{"formula": "NaGeCl3", "sg": "No. 161", "case": "biaxially strained by +2.25% in the (0001) plane", "xc": "GAM", "remark": "without LO-TO splitting", "maximum zone-center phonon frequency (no LO-TO splitting) [1/cm]": 280}
{"formula": "InVSe2", "sg": "P-6m2", "case": "+1.5% shear strain between [0001] and [1-100]", "xc": "hybrid DFT (HSE06)", "remark": "without LO-TO splitting", "maximum zone-center phonon frequency (no LO-TO splitting) [1/cm]": 400}
{"formula": "Sr2ScSbO6", "sg": "No. 87", "xc": "DFT (r2SCAN)", "remark": "without LO-TO splitting", "maximum zone-center phonon frequency (no LO-TO splitting) [1/cm]": 788}
{"formula": "TiCoGe", "sg": "No. 194", "xc": "DFT-PBEsol", "remark": "without LO-TO splitting", "maximum zone-center phonon frequency (no LO-TO splitting) [1/cm]": 352}
{"formula": "Ir2GeSb", "sg": "No. 26", "xc": "PET-OMAD-S (machine-learned potential)", "remark": "without LO-TO splitting", "maximum zone-center phonon frequency (no LO-TO splitting) [1/cm]": 266}
{"formula": "Mo3Ag", "sg": "P2/m", "xc": "PET-OMat-S (machine-learned potential)", "remark": "without LO-TO splitting", "maximum zone-center phonon frequency (no LO-TO splitting) [1/cm]": 229}
{"formula": "ZrSb2O6F2", "sg": "No. 164", "xc": "vdW-DF-cx", "remark": "without LO-TO splitting", "maximum zone-center phonon frequency (no LO-TO splitting) [1/cm]": 859}
{"formula": "VCo", "sg": "No. 11", "xc": "CHGNet 0.3.0 (machine-learned potential)", "remark": "without LO-TO splitting", "maximum zone-center phonon frequency (no LO-TO splitting) [1/cm]": 229}
{"formula": "M-YTaO4", "case": "+3% [100] uniaxial strain", "xc": "DFT (r2SCAN)", "remark": "without LO-TO splitting", "maximum zone-center phonon frequency (no LO-TO splitting) [1/cm]": 812, "experiment": "unstrained YTaO4 (C2/c): highest zone-centre phonon = 825 cm⁻¹ (powder, Raman at room temperature)"}
{"formula": "CsKPdGe2", "sg": "No. 187", "xc": "PET-OMAD-S (machine-learned potential)", "remark": "without LO-TO splitting", "maximum zone-center phonon frequency (no LO-TO splitting) [1/cm]": 373}
{"formula": "In2GaAlP4", "sg": "No. 156", "case": "at a pressure of 4 GPa", "xc": "DFT (r2SCAN)", "remark": "without LO-TO splitting", "maximum zone-center phonon frequency (no LO-TO splitting) [1/cm]": 464}
{"formula": "VCrW", "sg": "No. 107", "xc": "DFT (r2SCAN)", "remark": "without LO-TO splitting", "maximum zone-center phonon frequency (no LO-TO splitting) [1/cm]": 345}
{"formula": "GaBrI2", "sg": "No. 8", "case": "using the AlBrI2 cell parameters", "xc": "PET-OMAD-S+D3(BJ) (machine-learned potential)", "remark": "without LO-TO splitting", "maximum zone-center phonon frequency (no LO-TO splitting) [1/cm]": 291}
{"formula": "Li2GaBTe4", "sg": "I-4", "xc": "DFT-PBEsol", "remark": "without LO-TO splitting", "maximum zone-center phonon frequency (no LO-TO splitting) [1/cm]": 519}
{"formula": "TiMo2Al", "sg": "No. 40", "xc": "PET-MAD-S 1.6 (machine-learned potential)", "remark": "without LO-TO splitting", "maximum zone-center phonon frequency (no LO-TO splitting) [1/cm]": 346}
{"formula": "CaPtPb2O6", "sg": "No. 65", "xc": "PET-OMat-S (machine-learned potential)", "remark": "without LO-TO splitting", "maximum zone-center phonon frequency (no LO-TO splitting) [1/cm]": 576}